DFT results

We ran optB88-vdW on Cu3Au-type Pt3Sn and found that its volume per atom is 16.8 Å^3/atom. In the lab, it shows a volume of 16.00 Å³/atom (diffraction).
We ran PBEsol on monoclinic InGa3As3N (space group #6) and found that its frequency of the highest optical mode at Γ in the computed cell is 553.8 cm^-1 and its ΔH_mix relative to InGa3As4 (Pm) and InGa3N4 (Pm) is 81.24 meV atom⁻¹.
We ran WC on monoclinic Ta2PdAuAl2 (space group #12) and found that its density of electronic states g(E) within roughly 0.2 eV on either side of the Fermi level is 0.587 states/eV per atom.
We ran GFN1-xTB (tight binding) on cubic Be4Se3O (space group #215) and found that its Debye temperature from elastic constants is 537.8 K.
When hexagonal RbAcS2 (space group #194) is calculated with SevenNet-0 (machine-learned potential), the bulk modulus B is 25 GPa.
When cubic MoCo2 (space group #227) is calculated with PBEsol, the bulk modulus B is 271 GPa.
When monoclinic SrLaO4 (space group #8) ((100) plane strained biaxially by +2.25%) is calculated with HSEsol, the density of electronic states g(E) within roughly 0.2 eV on either side of the Fermi level is 0.454 states/eV per atom.
When hexagonal IrRh (space group #187) is calculated with mBEEF, the volume per atom is 13.5 Å^3/atom.
We ran HSEsol on trigonal Hg2Zn4SeTe5 (space group #156) and found that its calculated energy band gap is 0.40 eV.
When Rh2NiZn4 (space group I4/mmm) is calculated with r2SCAN, the volume per atom is 14.1 Å^3/atom.
When orthorhombic YGa3N4 (space group #25) is calculated with r2SCAN, the volume per atom is 12.8 Å^3/atom.
We ran HSE06 on monoclinic Zr2WN3 (space group #12) and found that its volume per atom is 11.2 Å^3/atom.
We ran WC on trigonal LiYAl4 (space group #164) and found that its density of electronic states g(E) within roughly 0.4 eV on either side of the Fermi level is 0.429 states/eV per atom.
We ran r2SCAN on hcp iridium (remark: without LO-TO splitting) and found that its ω_max(Γ) is 199 cm^-1.
We ran r²SCAN-L on hexagonal ZrNbGaC (space group #186) and found that its volume per atom is 15.6 Å^3/atom.
We ran MS0 on InGaAl4P6 (space group P3m1) (-3% biaxial strain in the (0001) plane) and found that its strain energy is 23.89 meV atom⁻¹ and its mean biaxial stress (tension positive) is -6.297 GPa.
We ran r²SCAN+rVV10 on monoclinic ScIn2SbTe6 (space group #6) and found that its average nearest-neighbor distance at the 6-coordinate Sc site is 2.941 Å.
When ZnIn3SbTe4 (space group P1) is calculated with PET-OMat-S+D3(BJ) (machine-learned potential), the softest optical mode frequency at q = 0 (negative if unstable) is 49.27 cm^-1.
We ran LDA on CaZrSi2O7 (space group C2) (remark: doubtful: it includes the strain energy of another functional's geometry) and found that its formation energy per atom is -3.48 eV/atom.
We ran PBEsol on trigonal HfTa3C2As2 (space group #156) and found that its bulk modulus B is 224 GPa.
When rhombohedral Ti3Nb3Au2 (space group #155) is calculated with r²SCAN+rVV10, the density of electronic states g(E) within roughly 0.2 eV on either side of the Fermi level is 0.610 states/eV per atom.
When orthorhombic BaAsF (space group #63) ((001) plane strained biaxially by -1%) is calculated with SG4 (remark: doubtful), the density of electronic states g(E) within roughly 0.2 eV on either side of the Fermi level is 0.154 states/eV per atom.
When RbLiBr2 (space group R-3m) is calculated with r2SCAN, the volumetric mass density is 3.501 g/cm³, the average distance from each atom to its closest neighbor is 3.004 Å, the lattice parameter a is 4.293 Å, the c-axis length is 22.49 Å and the average nearest-neighbor distance at the 6-coordinate Li site is 2.884 Å.
We ran TASK on Sr2AgCuS4 (space group C2/m) and found that its calculated lowest direct band-gap energy E_dir is 0.765 eV.